Formula  Symmetry  System  Functional  Remark  Result  lab value
V$_{2}$LuO$_{6}$  C2/m  -  SevenNet-0 (machine-learned potential)  doubtful: it relaxed to a cell whose proportions differ from the given one's by over 8%  volume 15.1 Å³/atom  -
Ag$_{3}$PTe$_{4}$  P-43m  -  MACE-MPA-0 (machine-learned potential)  -  bulk modulus 33 GPa  -
Pt$_{7}$Fe$_{2}$  P-31m  +1.5% uniaxial strain along [0001]  PBEsol+SOC  -  net magnetic moment 0.91 μB/atom  -
palmierite-type V$_{2}$Sr$_{3}$O$_{8}$  -  +2% biaxial strain in the (10-10) plane, other dimensions held  HSE06  -  calculated band gap 5.31 eV  unstrained V2Sr3O8 (R-3m): band gap = 3.45 eV (powder, 295 K, UV-visible diffuse reflectance)